Computed values

Crystal & Symmetry & Case & Method & Remark & Result & lab value \\
\hline
Sc₃Zr₂Co₂ & C2/m & (001) surface, 22.3 Å film & BEEF-vdW & - & work function Φ 2.91 eV & - \\
Ba₃TiSn₂O₉ & P3̄m1 & point defect Ga_{Sn}, 1 in 4 & SCAN+rVV10 & doubtful: it includes the strain energy of another functional's geometry & substitution energy E_sub 1.59 eV & - \\
MgMo₂Si₂ & P4/mbm & point defect Ti_{Mo}, 1 in 12 & HLE17 & - & electronic DOS in a window of about ±0.4 eV centered on the Fermi energy 0.321 states/eV per atom & - \\
Au₇Ag₃ & P1̄ & point defect V_{Au}⁰ (site 2 of 4), 30-atom cell & HISS & doubtful & electronic DOS in a window of about ±0.4 eV centered on the Fermi energy 0.205 states/eV per atom & - \\
BaPtGe & P213 & (001) surface, 6.7 Å film & r2SCAN meta-GGA & - & work function Φ 2.90 eV & - \\
Cd₇HgSe₈ & P3m1 & - & PBE0 & - & calculated width of the largest electronic gap close to EF 1.767 eV; calculated gap between the highest occupied and lowest unoccupied levels 1.767 eV & - \\
MgTiPd & P4/nmm & Ta substituting for Ti, 1 in 8 & MACE-MPA-0 (machine-learned potential) & doubtful: it relaxed to a cell whose proportions differ from the given one's by over 8% & substitution energy E_sub 0.38 eV & - \\
CoC₄N₂H₄Cl₂ & Cmmm & - & rVV10 & doubtful & V/N 11.0 Å^3/atom & volume = 11.60 Å³/atom (180 K, diffraction) \\
SrNi₂Ga₉ & P6/mmm & - & r2SCAN meta-GGA & - & electronic DOS in a window of about ±0.4 eV centered on the Fermi energy 0.319 states/eV per atom & - \\
Ta₂NbIr & P4₂/mmc & point defect Ta_{Ir}⁰, 32-atom cell, from the pure elements & r2SCAN meta-GGA & - & energy of formation 2.01 eV & - \\
ZrNb₃Al₂C₂ & P3m1 & - & PET-OMAD-S (machine-learned potential) & without LO-TO splitting & ω_max(Γ) 644 cm-1 & - \\
NbPt2 & Immm & - & HISS & - & calculated bandgap 0.00 eV & - \\
CuTiZrS₄ & Imma & point defect V_{Ti}⁰, 28-atom cell, from the pure elements & WC & doubtful: it includes the strain energy of another functional's geometry & energy of formation 4.29 eV & - \\
PdTl2F6 & Fm-3m & (110) surface, 9.0 Å film & r2SCAN+SOC & doubtful: it includes the strain energy of another functional's geometry & surface formation energy 0.14 J/m^2 & - \\
Rb₂Cd₂SSe₂ & C2/m & (110) surface, 4.1 Å film & r2SCAN meta-GGA & - & electron affinity (EA) 1.95 eV & - \\
LaAg₂Al₃ & P6/mmm & point defect V_{Ag}⁰, 36-atom cell, from the pure elements & r2SCAN meta-GGA & - & energy of formation 0.71 eV & - \\
V2Mn3Ru3 & R3m & Ag substituting for Ru (site 2 of 3), 1 in 12 & r2SCAN meta-GGA & doubtful & lattice parameter along the a axis 4.256 Å; cell parameter along the c axis 20.88 Å; average distance from the impurity site to the 14 nearest atoms 2.817 Å; atomic volume change ΔΩ/Ω0 1.272 % & - \\
CsRbPdSe₂ & Imm2 & (100) surface, 11.5 Å film & HISS & doubtful: it includes the strain energy of another functional's geometry & surface formation energy 0.62 J/m^2 & - \\
Ba₆ZnHg₂In₃ & Immm & - & DFT (PBEsol) & - & electronic DOS in a window of about ±0.4 eV centered on the Fermi energy 0.716 states/eV per atom; Voigt–Reuss–Hill shear modulus 16.20 GPa; Hill-averaged Young's modulus 40.41 GPa; largest normal-mode wavenumber at the simulation cell's Brillouin-zone center 95.78 cm-1; enthalpy of mixing ΔH_mix from the Fm3̄m end members Ba₂ZnIn and Ba₂HgIn 0.069 meV per atom; νH 0.247 & - \\
chalcopyrite CuInTe₂ & - & point defect Ni_{Cu}, 1 in 10 & DFT-LDA & doubtful: it includes the strain energy of another functional's geometry & substitution energy E_sub 0.58 eV & - \\
ZrSe₃ & P2₁/m & sheet, 1 layer & PET-MAD-S 1.6 (machine-learned potential) & doubtful: it includes the strain energy of another functional's geometry & ΔEf -1.23 eV atom⁻¹ & - \\
In₆Se₃S₂ & C2/m & point defect V_{S}⁰, 33-atom cell & HSE06 hybrid DFT & - & electronic DOS in a window of about ±0.4 eV centered on the Fermi energy 0.169 states/eV per atom & - \\
Ag2V3S6Te & P-62m & (10-10) surface, 14.1 Å film & HSE06 hybrid DFT & - & work function Φ 4.77 eV & - \\
Ba2LaNbO6 & C2/m & Sn substituting for Nb, 25% Sn & DFT (PBEsol) & - & net spin magnetization integrated over the cell 1 μB; largest local magnetic moment (spin contribution) 0.077 μB & - \\
Mg₂Cd₃Zn₃S₈ & Pm & point defect Be_{Mg} (site 2 of 2), 1 in 4 & r2SCAN+D3(BJ)-ATM & doubtful: it includes the strain energy of another functional's geometry & substitution energy E_sub 1.31 eV & - \\
Hf3TiAl8 & R3m & Nb substituting for Hf (next to 12 Al, 1 Hf and 3 Ti), 1 in 12 & r2SCAN meta-GGA & - & lattice parameter along the a axis 5.216 Å; cell parameter along the c axis 25.54 Å; average distance from the impurity site to the 16 nearest atoms 3.070 Å; atomic volume change ΔΩ/Ω0 -0.520 % & - \\
YFeGe & I4/mmm & - & DFT-LDA & doubtful: it includes the strain energy of another functional's geometry & ΔEf -0.65 eV atom⁻¹ & - \\
Co₂FeNi & Pmm2 & - & WC & - & net magnetic moment μ 1.57 μ_B/atom & - \\
InGa3Al4N6P2 & Cm & - & evGW@r2SCAN & - & calculated bandgap 0.95 eV & - \\
Cs5H4Br & C2/m & (100) surface, 13.2 Å film & r2SCAN+D3(BJ) & - & calculated direct band gap 2.973 eV & - \\
Mg₄NiCu & P4/mcc & - & TM & doubtful: it includes the strain energy of another functional's geometry & ΔEf -0.06 eV atom⁻¹ & - \\
Sc₄FeGa₃ & P4/mmm & - & r2SCAN+rVV10 & - & electronic DOS in a window of about ±0.2 eV centered on the Fermi energy 0.316 states/eV per atom & - \\